1. tetragonal Ba2SiSb4 in I-42d, temperature: 300, bands: hse06, carriers: holes, doping: 19: strained cells' stresses (r2SCAN) longitudinal elastic constant cl (input to AMSET) 56 GPa
2. GaVO4 in Cc: HSE06 calculated energy band gap 5.05 eV
3. Pb3MnTe4 in Pm-3m: r2SCAN+rVV10 net magnetic moment μ 0.00 μB/atom
4. orthorhombic Be4AlAsSe4 in Cmc2_1: r2SCAN with the gap of HSE06, with independent particles max. principal RI (λ = 450 nm) 2.70
5. Li3Ir in Fm-3m: optB86b-vdW volume 13.1 Å3/atom
6. tetragonal PtPaSe in P4/nmm: LDA net magnetic moment μ 0.00 μB/atom
7. rhombohedral Li3Nb3MoRu4Ge4 in R3m, non-spin-polarized: HSE06 volume 14.4 Å3/atom
8. (0001)-oriented rhombohedral Fe4CoAlSi4 surface in R3m: PBEsol γ_surf 2.31 J/m2
9. MgGaSiAs3 in Cc: r2SCAN+rVV10 crystal density 4.17 g/cm3, energy relative to competing phases 25 meV per atom, cohesive energy (E_coh) 3.54 eV per atom
10. LaZnSi in P-6m2: r2SCAN with the coupling to phonons r2SCAN Sommerfeld coefficient 6.74 mJ/(mol K²)
11. G-type neodymium pyrosilicate in P2_1/c: r2SCAN crystal density 4.98 g/cm3, energy relative to competing phases 6 meV per atom [experimental value: density = 5.01 g/cm³ (type G (pseudo-orthorhombic, P21/n), powder, 293 K, pycnometer)]
12. orthorhombic Na3Fe2RhAs3 in Pmmn: r2SCAN net magnetic moment μ 0.00 μB/atom
13. rhombohedral Ti7Si4N13 in R-3m: r2SCAN spectral reflectance at 555 nm 14 %, difference in reflectivity between polarization directions at a wavelength of 555 nm 9 points
14. WSe2 in P63/mmc: HSE06+D3, of the electrons alone, at long wavelengths optical refractive index 3.494, linear birefringence 1.005 [experimental value: refractive index = 4.5 (at 589 nm, only one index listed), size of the birefringence = 1.34 (layered, uniaxial, at 1550 nm, optically negative, spectroscopic ellipsometry)]
15. CsCuPTe2Se in P21/c: r2SCAN modulus of rigidity (G) 9 GPa, E 24 GPa
16. PrCd3P3 in P63/mmc: r2SCAN formation energy per atom -0.63 eV per atom